DFT results

Within PET-MAD-S 1.6 (machine-learned potential), NaCl-type indium arsenide (-3% uniaxial strain along [110]) (remark: without LO-TO splitting) is found to have a top zone-centre optical mode of 125 cm⁻¹. When unstrained InAs (F-43m) is measured, the highest zone-centre phonon is 214.8 cm⁻¹.
Within DFT-PBEsol, Cd2Hg3S3Se2 [Imm2] (+2.4% biaxial strain in the (001) plane) is found to have an E_strain of 3.842 meV atom⁻¹ and an average in-plane normal stress (+ tensile, − compressive) of 0.970 GPa.
Within DFT-PBEsol, In4AsBi3 [Pmm2] is found to have a volume of 35.3 Å^3/atom.
Within DFT-HSE06, Sr2Bi2O7 [Imma] (+0.5% biaxial strain in the (010) plane) is found to have a computed direct band gap of 1.865 eV, an E_strain of 0.481 meV atom⁻¹ and an average in-plane normal stress (+ tensile, − compressive) of 1.031 GPa.
Within vdW-DF3-opt2, CsBaHgSb [F-43m] (remark: without LO-TO splitting) is found to have a top zone-centre optical mode of 92 cm⁻¹.
Within rVV10, CuAgTe4O10 [P-1] is found to have a ρ_calc of 5.774 g/cm³, a mean distance to the closest neighbouring atom of 1.949 Å, a cell length a of 5.401 Å, a b-axis lattice constant of 6.738 Å, a c of 7.770 Å and an average Te-site bond length (3 nearest neighbors) of 1.950 Å.
PtSi2 [Fm-3m] was studied in vdW-DF-C09, where its ΔEf equals -0.40 eV/atom.
Within r2SCAN+SOC, In2GaAlSbAs3 [P1] (remark: doubtful: it includes the strain energy of another functional's geometry) is found to have a ΔEf of -0.39 eV/atom.
K2SnSeTe [P21/m] was studied in BLYP (remark: doubtful: it includes the strain energy of another functional's geometry), where its ΔEf equals -0.90 eV/atom.
MgLuScIn [F-43m] (on the lattice of MgLaScIn) was studied in SG4, where its D(E) averaged from about 0.2 eV below to about 0.2 eV above EF equals 0.835 states/eV per atom and its mean carrier speed at the Fermi energy equals 3.168 10⁵ m/s.
Within SG4, Cu3Zn2Al [Cmmm] (on the lattice of Au3Zn2Al) is found to have a D(E) averaged from about 0.2 eV below to about 0.2 eV above EF of 0.236 states/eV per atom.
CrB [Cmcm] (+1.2% shear strain between [100] and [010]) was studied in DFT-r2SCAN, where its mean distance to the closest neighbouring atom equals 1.956 Å, its smallest first-neighbour distance of chromium equals 2.142 Å and its maximum distance from Cr to its first-shell neighbors equals 2.258 Å.
Within DFT-HSE06, Ta2Nb2NiPd [P4mm] (remark: doubtful: the k-mesh, or the interpolation on it, may be too coarse) is found to have a highest phonon frequency at q = 0 for the cell used in the calculation of 257.4 cm⁻¹.
In3Ga3As2Sb4 [Pmm2] was studied in DFT-r2SCAN, where its volume equals 29.8 Å^3/atom.
Nb2Zn [P4/nmm] was studied in DFT-HSE06, where its computed energy band gap equals 0.00 eV.
Rb5AuI4 [I4/mmm] was studied in PET-MAD-S 1.6+D3(BJ) (machine-learned potential), where its Voigt–Reuss–Hill shear modulus equals 6.14 GPa, its Hill-averaged Young's modulus equals 15.57 GPa, its stiffness matrix element C11 equals 19.55 GPa, its stiffness matrix element C12 equals 12.94 GPa, its stiffness matrix element C13 equals 1.16 GPa and its stiffness matrix element C33 equals 31.16 GPa.
Within PET-MAD-S 1.6 (machine-learned potential), CaLi2 [Fd-3m] is found to have a volume of 28.5 Å^3/atom. In the lab, CaLi2 (Fd-3m) shows a volume of 28.94 Å³/atom (diffraction).
Within DFT-r2SCAN, ordered BaSe0.5S2.5 [C2] is found to have a volume of 29.2 Å^3/atom.
Within DFT-HSE06, MgAu2Al [Fm-3m] (remark: doubtful: it includes the strain energy of another functional's geometry) is found to have a ΔEf of -0.48 eV/atom.
Within MS2, KNaO [Cmce] (remark: doubtful) is found to have a hole conductivity effective mass (directional harmonic mean) of 3.393 m_e.
Within DFT-HSE06, Ge2ZrTiO8 [Imm2] (on the lattice of Hf2ZrTiO8) is found to have a mean distance to the closest neighbouring atom of 1.968 Å and an average Ge-site bond length (6 nearest neighbors) of 2.005 Å.
TaNbSiGe [Pmm2] was studied in DFT-PBEsol, where its bulk modulus equals 180 GPa.
I2Br [C2] was studied in DFT (LDA) (remark: doubtful: it relaxed to a cell whose proportions differ from the given one's by over 8%), where its volume equals 35.7 Å^3/atom.
Within PET-OMAD-S (machine-learned potential), ZrSnS3Se [C2/m] (remark: without LO-TO splitting) is found to have a top zone-centre optical mode of 316 cm⁻¹.
Co4Ni4AsP3 [I4mm] (at 2.5 GPa) was studied in DFT-r2SCAN, where its wavenumber of the lowest-lying optical phonon at the Brillouin zone centre (negative if imaginary) equals 45.89 cm⁻¹.
Within PET-OMat-S (machine-learned potential), In3Al2PSb4 [R3m] is found to have a volume of 31.8 Å^3/atom.
Sr3Ga2SnGe [Imm2] was studied in DFT-PBEsol, where its D(E) averaged from about 0.2 eV below to about 0.2 eV above EF equals 0.305 states/eV per atom.
Within HSE06+D3(BJ), copper(I) sulfide (Cu2S) [C2/m] is found to have a computed energy band gap of 0.65 eV. Experimentally, Cu2S (P21/c) has a band gap of 1.2 eV (p-type).
Within DFT (LDA), Zr4TiIn [P4/mmm] is found to have a volume of 20.4 Å^3/atom.
Within PET-MAD-S 1.6+D3(BJ) (machine-learned potential), indium vanadate-III (+1.5% biaxial strain in the (100) plane) is found to have a volume of 13.7 Å^3/atom. In the lab, unstrained InVO4 (Cmcm) shows a volume of 13.53 Å³/atom (diffraction).
KTlS [P3m1] was studied in BEEF-vdW, where its volume equals 34.7 Å^3/atom.
Within DFT-r2SCAN, MgCd2S3 [P3m1] is found to have a wavenumber of the lowest-lying optical phonon at the Brillouin zone centre (negative if imaginary) of 28.30 cm⁻¹.